Calculated properties

## tetragonal BiOBr [P4/nmm]
revTPSS results
remark: it relaxed far from the starting structure
ΔH_f: -1.21 eV atom⁻¹
experimental value: formation enthalpy = -297 kJ/mol, or -1.03 eV/atom

## GdAlO3 perovskite [Pnma]
HSEsol results
electronic dielectric constant: 3.95

## beryllium aluminate [Pnma, #62]
MACE-MPA-0 (a learned potential that was trained on PBE), at its own relaxed structure and not DFT's results
mean atomic volume: 8.4 A^3/atom
experimental value: volume = 8.12 Å³/atom (298 K, diffraction)

## cesium bismuth telluride [C2/m, #12]
r2SCAN+D3 results
a: 52.054 Å
lattice constant b: 4.398 Å
cell parameter along the c axis: 14.550 Å
lattice angle β: 101.15 degrees
experimental value: a = 51.92, b = 4.402, c = 14.512 Å (single crystal, 293 K, single-crystal X-ray diffraction, on the paper's own axes)